Simulation summary

tetragonal LiSr2AgO4 (P4/mmm) by SevenNet-l3i5 (machine-learned potential) (remark: without LO-TO splitting) → top zone-centre optical mode 549 1/cm
BaSm2Se3 (P-3m1) by PET-OMat-S (machine-learned potential) (remark: without LO-TO splitting) → top zone-centre optical mode 173 1/cm
SrEuAu4Sn4 (P4mm) by PET-OMat-S (machine-learned potential) (remark: without LO-TO splitting) → top zone-centre optical mode 175 1/cm
rhombohedral NaNCO (R3m) by GGA-PBEsol (remark: without LO-TO splitting) → top zone-centre optical mode 2268 1/cm
trigonal CaTiSeO6 (P312) by GGA-PBEsol (remark: without LO-TO splitting) → top zone-centre optical mode 679 1/cm
In2B2NAs3 (Amm2) by GGA-PBEsol (remark: without LO-TO splitting) → top zone-centre optical mode 1153 1/cm
orthorhombic Au4CuGa (Cmmm) by MACE-MPA-0 (machine-learned potential) (remark: without LO-TO splitting) → top zone-centre optical mode 162 1/cm
rhombohedral HgMg4Se2Te3 (R3m) by MACE-MPA-0+D3(BJ) (machine-learned potential) (remark: without LO-TO splitting) → top zone-centre optical mode 278 1/cm
cubic ZnScPdNi (F-43m) by GGA-PBEsol (remark: without LO-TO splitting) → top zone-centre optical mode 249 1/cm
orthorhombic scandium orthoniobate (ScNbO4) (Cmmm), +0.8% [100] uniaxial strain by GGA-PBEsol (remark: without LO-TO splitting) → top zone-centre optical mode 784 1/cm
orthorhombic CClN (Pmmn) by PBEsol+D3(BJ) (remark: without LO-TO splitting) → top zone-centre optical mode 2214 1/cm [lab value: highest zone-centre phonon = 2210 cm⁻¹ (polycrystal, 78 K, Raman)]
triclinic AsSCl (P-1) by rVV10 (remark: without LO-TO splitting) → top zone-centre optical mode 341 1/cm
orthorhombic LuScSi2 (Amm2) by PET-OMat-S (machine-learned potential) (remark: without LO-TO splitting) → top zone-centre optical mode 367 1/cm
hexagonal Mg2PdAl (P6_3/mmc) by GGA-PBEsol (remark: without LO-TO splitting) → top zone-centre optical mode 325 1/cm
monoclinic Sc6SiC (P2/m) by MACE-MPA-0 (machine-learned potential) (remark: without LO-TO splitting) → top zone-centre optical mode 416 1/cm
Ti5Nb (Amm2) by SevenNet-0 (machine-learned potential) (remark: doubtful; without LO-TO splitting) → top zone-centre optical mode 144 1/cm
tetragonal CsZn4P2As (P4/mmm) by LDA (remark: without LO-TO splitting) → top zone-centre optical mode 326 1/cm
trigonal Cs3K3Bi2 (P3m1) by PET-OMAD-S (machine-learned potential) (remark: without LO-TO splitting) → top zone-centre optical mode 109 1/cm
AuIn3As2Se2 (P-4m2) by PET-MAD-S 1.6 (machine-learned potential) (remark: without LO-TO splitting) → top zone-centre optical mode 219 1/cm
orthorhombic InGa4P2As3 (Imm2) by PET-OMAD-S (machine-learned potential) (remark: without LO-TO splitting) → top zone-centre optical mode 342 1/cm
cubic CrFe4Rh (F-43m) by r²SCAN (remark: doubtful; without LO-TO splitting) → top zone-centre optical mode 441 1/cm
Na2TiF6 (P-31m) by PET-MAD-S 1.6+D3(BJ) (machine-learned potential) (remark: without LO-TO splitting) → top zone-centre optical mode 593 1/cm
tetragonal Mg4BiSe2Cl (I4/mmm) by MACE-MPA-0 (machine-learned potential) (remark: without LO-TO splitting) → top zone-centre optical mode 257 1/cm
tetragonal LuZn4 (I4/mmm) by GGA-PBEsol (remark: without LO-TO splitting) → top zone-centre optical mode 269 1/cm